First-principles data

According to DFT (LDA), Na2PdC2 (P-3m1) (+2.4% biaxial strain in the (0001) plane) has a calculated bandgap of 0.7 eV. Measurements on unstrained Na2PdC2 (P-3m1) find a smallest direct gap of 2.09 eV (powder, diffuse reflectance).
According to PET-OMat-S (machine-learned potential), ordered Zr₀.₂₅Ti₀.₇₅Si₀.₇₅Ge₀.₂₅ (Pm) has a bulk modulus K of 138 GPa.
At the DFT-PBEsol level, Pb2FeTaO6 (Pmm2) (remark: not the ground state) shows a density of states within about 0.2 eV of the Fermi energy of 0.241 states/eV per atom, a spin polarisation near the Fermi level of -56.43 % and a largest atomic spin magnetic moment of 3.563 Bohr magnetons. As measured, Pb2FeTaO6 (alloy, R3m) has an ordered moment of 3.08 μB (for Fe, 10 K, neutron powder diffraction).
At the DFT-PBE level, NbVN2 (P3m1) (-0.5% biaxial strain in the (0001) plane) shows a density of states within about 0.2 eV of the Fermi energy of 0.380 states/eV per atom, a strain-induced change in total energy of 1.078 meV atom⁻¹ and an avg. in-plane stress (+ = tension) of -3.312 GPa.
At the PET-OMAD-S (machine-learned potential) level, TaNb₂CN₂ (Immm) (+1% uniaxial strain along [010]) shows a strain-induced change in total energy of 1.866 meV atom⁻¹ and a uniaxial stress (+ tensile, − compressive) of 5.574 GPa.
At the DFT-PBE level, defect chalcopyrite CdAl2S4 (I-4) shows a calculated minimum direct energy gap of 2.786 eV. As measured, it has a band gap of 3.94 eV (single crystal, 85 K, transmittance and reflectance).
According to PBEsol+D3(BJ), cubic In₂Ge₂O₇ (at 6 GPa) has a hole effective mass (harmonic mean over directions) of 1.732 m_0.
According to DFT (LDA), InNaO (P4/mmm) (-2.4% biaxial strain in the (001) plane) has a calculated bandgap of 0.0 eV.
At the DFT-PBE level, CuGaAsBr (I2₁2₁2₁) (+1.12% shear strain between [100] and [010]) shows a strain-induced change in total energy of 0.190 meV atom⁻¹.
At the PBE+U level, FeNiTi₂O₆ (R3) shows a largest atomic spin magnetic moment of 3.412 Bohr magnetons.
At the DFT-PBE level, AuLi5Cl6 (R3) (+2.4% uniaxial strain along [0001], other dimensions held) shows a calculated minimum direct energy gap of 2.711 eV.
According to HSE06@PBE, LaBiAl₂O₆ (P4₂/mcm) (-3% biaxial strain in the (001) plane, other dimensions held) has a calculated bandgap of 4.2 eV.
According to DFT (r2SCAN), TiO₂ (P3₂21) (+1.6% biaxial strain in the (0001) plane) has a V/N of 20 A^3/atom. Experiment gives unstrained TiO2 (P42/mnm) a volume of 10.41 Å³/atom (diffraction).
According to DFT (LDA), zinc-blende ZnSe (F-43m) (-3% biaxial strain in the (001) plane) has a V/N of 21 A^3/atom. In experiments on unstrained ZnSe (F-43m), the volume is 22.76 Å³/atom (diffraction).
At the MACE-MPA-0 (machine-learned potential) level, PtNiSi₂ (Pmn2₁) (+1.6% biaxial strain in the (100) plane) shows a V/N of 14 A^3/atom.
According to DFT-PBEsol, fcc VH₂ has a frequency of the lowest Γ-point optical mode (negative values denote imaginary frequencies) of 1203 cm^-1.
According to GW (G0W0 from LDA), KNbO3 (Amm2) (+2% biaxial strain in the (100) plane) has a calculated minimum direct energy gap of 4.804 eV.
According to MACE-MPA-0 (machine-learned potential), YAlO₃ (R32) (+1.2% uniaxial strain along [1-100]) has a V/N of 12 A^3/atom. As measured, unstrained YAlO3 (P63/mmc) has a volume of 12.34 Å³/atom (diffraction).
According to PET-OMat-S (machine-learned potential), KRuMnAs₂ (I-4m2) has a VRH shear modulus G of 21.62 GPa, a VRH Young's modulus of 54.91 GPa, an elastic stiffness constant C11 of 73.01 GPa, an elastic stiffness constant C12 of 26.34 GPa, an elastic stiffness constant C13 of 29.70 GPa and an elastic stiffness constant C33 of 47.46 GPa.
At the DFT-PBEsol level, Mg₃Hg₃S₅Se (P3m1) shows a formation enthalpy of -0.8 eV atom⁻¹.
At the r2SCAN+rVV10 level, ZrHfSi2 (Pmmm) shows a V/N of 18 A^3/atom.
At the PBE+U+D3(BJ) level, Zr3TiO8 (Pmm2) shows a V/N of 11 A^3/atom.
According to HSE06+D3(BJ), a 2D form of ordered BiSbSe₀.₅Te₂.₅ (+3% uniaxial strain along a shortest lattice vector) has an E_vac − E_CBM of 4.6 eV.
According to DFT-PBEsol, ordered SnGe₀.₅Si₁.₅N₄ (Pm) (-3% biaxial strain in the (001) plane) has a calculated bandgap of 1.9 eV.
According to PBE+D4, GaP (R-3m) (+1% biaxial strain in the (11-20) plane, other dimensions held) has a hole effective mass (harmonic mean over directions) of 0.208 m_0, a strain-induced change in total energy of 3.060 meV atom⁻¹ and an avg. in-plane stress (+ = tension) of 1.964 GPa. In experiments on unstrained GaP (F-43m), the hole mass is 0.5 m_e (298 K).
According to DFT (r2SCAN), fluorite HfO₂ has an average distance from each atom to its closest neighbor of 2.190 Å, a unit-cell edge length a of 5.058 Å and an average of the 8 shortest interatomic distances from the Hf site of 2.190 Å. Measurements on HfO2 (Fm-3m) find a = 5.11 Å (cubic).
At the rigid-ion Morse (force field) level, Ba2TiSnO6 (Fm-3m) shows a V/N of 13 A^3/atom.
At the DFT-PBEsol level, CaCo₂PAs (I4mm) shows a formation enthalpy of -0.8 eV atom⁻¹.
At the DFT-PBE level, Hf₄CN₃ (Pm-3m) shows a formation enthalpy of -1.7 eV atom⁻¹.
According to vdW-DF-cx, Ti₅Mo₂C₃N₄ (Imm2) (remark: doubtful: it includes the strain energy of another functional's geometry) has a formation enthalpy of -1.4 eV atom⁻¹.
At the mBJ level, HfWO₅ (Pm) (+2.4% shear strain between [010] and [001]) shows a calculated bandgap of 2.3 eV.
According to DFT-PBEsol, ordered Ga₀.₇₅Al₀.₂₅As (Pmm2) (+2% uniaxial strain along [100]) has a strain-induced change in total energy of 2.954 meV atom⁻¹ and a uniaxial stress (+ tensile, − compressive) of 2.116 GPa.